Relaxed structures from a DFT study of interstitial Ru in Si2CN4 (Aea2)

They can include metastable forms and reference structures, such as a clean host or a free molecule. Learned potentials proposed many of the starting structures, and made any amorphous part.

A periodic cell (C12N48RuSi24, charge +1, atomic moments summing to 0.9 μB), relaxed in r2SCAN with forces of up to 0.10 eV/Å left:
85
Lattice="10.9346 0 0 5.4673 -6.963 -7.2743 5.4673 6.963 -7.2743" pbc="T T T"
C 10.869 0.015 -14.261
C 16.498 -0.043 -14.331
N 18.759 -1.361 -11.858
N 14.388 -1.048 -11.886
Ru 16.623 -1.043 -11.9
C 18.584 -0.109 -11.931
C 13.848 0.069 -11.896
N 19.01 1.061 -11.945
N 13.39 1.171 -11.855
Si 7.672 -4.221 -9.674
Si 13.125 -4.066 -9.732
Si 15.898 -2.879 -9.688
Si 10.352 -2.753 -9.713
N 16.447 -1.236 -9.717
Si 16.912 2.789 -9.673
Si 11.449 2.878 -9.71
Si 8.693 4.111 -9.708
Si 14.2 4.185 -9.714
C 16.475 -0.011 -9.571
C 10.876 0.066 -9.478
N 11.068 1.256 -9.458
N 10.688 -1.125 -9.439
N 16.51 1.162 -9.29
N 11.611 -3.711 -8.987
N 8.856 -3.175 -8.959
N 14.362 -3.126 -8.959
N 12.962 3.237 -8.963
N 10.237 3.854 -8.951
N 17.08 -3.841 -8.932
N 7.507 3.119 -8.939
N 15.706 3.799 -8.95
N 11.093 -5.832 -7.277
Si 11.463 -4.154 -7.336
Si 8.723 -2.828 -7.276
Si 14.166 -2.829 -7.262
Si 7.658 2.809 -7.254
Si 13.131 2.788 -7.311
Si 10.429 4.112 -7.267
Si 15.835 4.155 -7.265
Si 5.968 -4.152 -7.245
C 13.635 -0.03 -7.074
N 13.558 1.17 -7.119
N 8.41 -1.19 -6.985
N 13.713 -1.231 -6.98
C 8.231 0.004 -6.987
N 16.171 5.784 -6.977
N 5.568 -5.755 -6.929
N 8.058 1.199 -6.924
N 10.983 5.707 -6.801
N 12.969 -3.859 -6.545
N 7.493 -3.781 -6.523
N 10.228 -3.27 -6.53
N 15.701 -3.129 -6.533
N 11.599 3.061 -6.539
N 6.137 3.198 -6.529
N 8.88 3.836 -6.541
N 14.317 3.763 -6.528
Si 13.133 -4.268 -4.858
Si 10.418 -2.92 -4.855
Si 4.885 -2.767 -4.851
Si 11.463 2.662 -4.863
Si 14.087 4.093 -4.851
Si 8.765 4.186 -4.872
Si 7.627 -4.104 -4.849
Si 5.956 2.894 -4.85
N 10.865 -1.314 -4.606
N 5.161 -1.111 -4.586
C 10.915 -0.113 -4.618
C 5.412 0.072 -4.582
N 10.955 1.094 -4.567
N 5.661 1.256 -4.518
N 11.602 -3.92 -4.096
N 6.137 -3.704 -4.105
N 3.396 -3.25 -4.103
N 8.89 -3.213 -4.103
N 12.983 2.976 -4.104
N 7.472 3.363 -4.112
N 10.279 3.726 -4.117
N 4.715 3.878 -4.125
C 8.218 0.066 -2.292
N 8.049 1.263 -2.292
N 2.779 -1.242 -2.203
N 8.388 -1.129 -2.248
C 2.687 -0.044 -2.137
N 2.591 1.152 -1.997

A periodic cell (C12N48RuSi24, charge -1, atomic moments summing to 1 μB), relaxed in r2SCAN:
85
Lattice="10.9346 0 0 5.4673 -6.963 -7.2743 5.4673 6.963 -7.2743" pbc="T T T"
C 10.914 0.021 -14.315
C 16.359 -0.015 -14.292
N 13.804 -1.236 -12.032
C 13.678 -0.041 -11.919
C 19.171 0.013 -11.856
N 19.336 -1.182 -11.831
N 13.543 1.149 -11.766
N 19.006 1.205 -11.825
Si 7.678 -4.167 -9.676
Si 13.173 -4.147 -9.657
Si 10.425 -2.861 -9.655
Si 15.893 -2.795 -9.675
Si 11.506 2.78 -9.681
Si 16.936 2.841 -9.707
Si 8.761 4.13 -9.678
Si 14.219 4.151 -9.697
N 10.779 -1.232 -9.368
N 16.212 -1.159 -9.43
C 10.969 -0.042 -9.425
C 16.385 0.032 -9.446
N 11.17 1.146 -9.444
N 16.53 1.228 -9.415
N 11.654 -3.823 -8.915
N 17.111 -3.754 -8.923
N 8.934 -3.281 -8.92
N 14.379 -3.157 -8.918
N 7.518 3.184 -8.946
N 13.016 3.168 -8.933
N 10.276 3.738 -8.934
N 15.735 3.814 -8.934
Si 6.012 -4.136 -7.251
Si 7.633 2.709 -7.297
Si 13.182 2.849 -7.251
Si 10.422 4.112 -7.265
Si 15.909 4.163 -7.259
Si 11.487 -4.156 -7.233
Si 8.725 -2.851 -7.249
Si 14.225 -2.796 -7.241
N 8.101 -1.32 -7.144
N 7.837 1.055 -7.119
N 11.177 -5.807 -6.964
N 5.51 -5.739 -7.026
N 13.841 -1.171 -6.98
C 13.683 0.024 -6.999
N 13.531 1.22 -6.967
N 5.373 5.781 -6.99
N 10.59 5.778 -7.016
C 8.398 -0.124 -6.882
N 7.547 -3.907 -6.507
N 13.013 -3.78 -6.503
N 10.264 -3.192 -6.509
N 15.749 -3.141 -6.497
N 6.178 3.189 -6.499
N 11.707 3.285 -6.486
N 8.95 3.572 -6.486
N 14.402 3.811 -6.5
Ru 9.518 1.217 -5.984
C 10.615 -0.017 -4.914
Si 7.709 -4.186 -4.823
Si 13.152 -4.131 -4.825
Si 4.975 -2.818 -4.816
Si 10.435 -2.744 -4.84
Si 6.025 2.819 -4.823
Si 11.512 2.809 -4.821
Si 8.759 4.09 -4.837
Si 14.236 4.153 -4.818
N 11.103 1.195 -4.663
C 5.504 -0.004 -4.572
N 5.638 1.195 -4.557
N 5.356 -1.199 -4.513
N 10.921 -1.182 -4.488
N 6.183 -3.815 -4.083
N 11.629 -3.795 -4.104
N 3.451 -3.176 -4.08
N 8.91 -3.186 -4.09
N 13.021 3.185 -4.071
N 4.814 3.789 -4.071
N 10.285 3.813 -4.077
N 7.522 3.195 -4.047
C 2.719 -0.033 -2.17
C 8.232 0.002 -2.174
N 2.458 1.142 -2.166
N 2.987 -1.206 -2.101
N 8.325 -1.2 -2.137
N 8.125 1.202 -2.13

A periodic cell (C12N48RuSi24, charge -1, atomic moments summing to 1 μB), relaxed in r2SCAN:
85
Lattice="10.9346 0 0 5.4673 -6.963 -7.2743 5.4673 6.963 -7.2743" pbc="T T T"
C 10.977 0.016 -14.292
C 16.421 -0.021 -14.314
N 13.53 1.235 -12.034
C 13.657 0.041 -11.919
C 19.098 -0.013 -11.856
N 19.262 -1.206 -11.824
N 13.79 -1.15 -11.765
N 18.932 1.182 -11.833
Si 13.117 -4.151 -9.697
Si 7.641 -4.129 -9.677
Si 10.401 -2.841 -9.708
Si 15.831 -2.78 -9.681
Si 11.444 2.794 -9.674
Si 16.912 2.862 -9.655
Si 14.164 4.147 -9.657
Si 8.724 4.167 -9.675
N 10.808 -1.228 -9.418
N 16.167 -1.145 -9.446
C 10.953 -0.033 -9.445
C 16.368 0.043 -9.427
N 11.126 1.159 -9.428
N 16.556 1.233 -9.368
N 11.601 -3.815 -8.934
N 17.061 -3.737 -8.934
N 8.884 -3.183 -8.946
N 14.32 -3.168 -8.933
N 12.958 3.157 -8.917
N 7.468 3.281 -8.919
N 10.226 3.754 -8.922
N 15.684 3.825 -8.916
Si 11.428 -4.163 -7.259
Si 5.981 -4.112 -7.265
Si 14.155 -2.849 -7.251
Si 8.769 -2.709 -7.296
Si 10.39 4.136 -7.251
Si 13.112 2.796 -7.24
Si 7.676 2.851 -7.249
Si 15.849 4.156 -7.233
N 8.566 -1.054 -7.117
N 8.303 1.321 -7.143
N 5.811 -5.778 -7.015
N 11.028 -5.781 -6.988
N 13.804 -1.22 -6.965
C 13.653 -0.024 -6.999
N 13.494 1.171 -6.982
N 10.89 5.739 -7.027
N 16.159 5.807 -6.966
C 8.005 0.124 -6.88
N 12.935 -3.811 -6.501
N 7.452 -3.572 -6.486
N 15.631 -3.286 -6.486
N 10.225 -3.188 -6.5
N 11.588 3.142 -6.496
N 6.138 3.192 -6.51
N 14.324 3.781 -6.503
N 8.855 3.907 -6.507
Ru 6.885 -1.216 -5.985
C 5.785 0.017 -4.917
Si 13.101 -4.153 -4.818
Si 7.644 -4.091 -4.837
Si 4.891 -2.811 -4.821
Si 10.378 -2.819 -4.823
Si 5.966 2.744 -4.84
Si 11.427 2.818 -4.816
Si 14.184 4.131 -4.825
Si 8.692 4.186 -4.823
N 5.298 -1.196 -4.668
N 10.763 -1.195 -4.559
C 10.897 0.004 -4.572
N 5.48 1.182 -4.49
N 11.044 1.199 -4.511
N 6.119 -3.812 -4.076
N 11.589 -3.788 -4.071
N 3.381 -3.186 -4.07
N 7.491 3.186 -4.09
N 12.951 3.175 -4.08
N 4.772 3.795 -4.104
N 10.219 3.816 -4.083
N 8.881 -3.196 -4.047
N 3.007 -1.142 -2.164
C 2.749 0.033 -2.17
C 8.169 -0.002 -2.173
N 8.275 -1.202 -2.127
N 2.48 1.206 -2.102
N 8.076 1.2 -2.138

A periodic cell (C12N48RuSi24, charge -3, atomic moments summing to 0.8 μB), relaxed in r2SCAN with forces of up to 0.38 eV/Å left:
85
Lattice="10.9346 0 0 5.4673 -6.963 -7.2743 5.4673 6.963 -7.2743" pbc="T T T"
C 11.002 -0.085 -14.356
C 16.376 0.033 -14.288
N 18.971 1.23 -11.958
N 13.774 -1.23 -11.89
N 19.356 -1.15 -11.871
C 13.646 -0.032 -11.866
C 19.154 0.039 -11.93
N 13.493 1.162 -11.796
Si 13.135 -4.162 -9.681
Si 7.687 -4.113 -9.7
Si 10.4 -2.813 -9.694
Si 15.893 -2.754 -9.67
N 16.591 1.14 -9.719
Si 11.469 2.827 -9.688
Si 16.94 2.755 -9.713
Si 14.201 4.108 -9.681
Si 8.737 4.151 -9.691
C 10.917 0.012 -9.453
N 10.797 -1.188 -9.43
N 11.035 1.21 -9.443
N 16.273 -1.186 -9.35
N 17.097 -3.815 -8.955
N 14.363 -3.202 -8.953
C 16.431 0.066 -9.039
N 11.614 -3.777 -8.937
N 8.884 -3.141 -8.94
N 12.983 3.15 -8.935
N 7.518 3.19 -8.949
N 10.263 3.812 -8.936
N 15.719 3.754 -8.943
Si 6.033 -4.215 -7.283
Si 11.423 -4.077 -7.255
Si 14.243 -2.798 -7.272
Si 8.619 -2.698 -7.265
Si 7.688 2.717 -7.275
Si 13.199 2.707 -7.261
Si 10.422 4.134 -7.253
Si 15.882 4.077 -7.261
N 5.817 -5.883 -7.139
N 7.889 -1.234 -7.065
Ru 5.45 -0.431 -7.089
C 7.476 0.001 -7.084
C 14.363 0.092 -7.057
N 8.13 1.124 -7.058
N 13.61 1.128 -7.075
N 11.035 -5.726 -6.98
N 14.086 -1.178 -6.975
N 5.263 5.712 -6.972
N 10.782 5.791 -6.991
N 7.546 -3.874 -6.522
N 12.947 -3.714 -6.53
N 15.692 -3.394 -6.496
N 10.2 -3.075 -6.535
N 6.173 3.15 -6.514
N 11.658 3.163 -6.523
N 8.904 3.752 -6.519
N 14.357 3.784 -6.517
C 5.489 0.035 -5.113
Si 13.137 -4.083 -4.86
Si 4.971 -2.786 -4.871
Si 14.233 4.169 -4.854
Si 7.669 -4.171 -4.839
Si 10.38 -2.778 -4.846
Si 5.984 2.715 -4.839
Si 11.486 2.851 -4.84
Si 8.727 4.101 -4.843
N 5.374 -1.198 -4.686
C 10.91 0.043 -4.581
N 10.655 -1.134 -4.547
N 5.602 1.144 -4.454
N 11.162 1.22 -4.522
N 6.162 -3.8 -4.086
N 11.635 -3.702 -4.107
N 3.444 -3.169 -4.089
N 8.887 -3.203 -4.087
N 7.518 3.136 -4.085
N 12.993 3.236 -4.094
N 4.803 3.795 -4.096
N 10.258 3.807 -4.093
N 8.349 -1.22 -2.16
C 2.78 0.024 -2.219
C 8.178 -0.026 -2.161
N 2.65 1.222 -2.224
N 2.898 -1.175 -2.144
N 8.022 1.169 -2.083
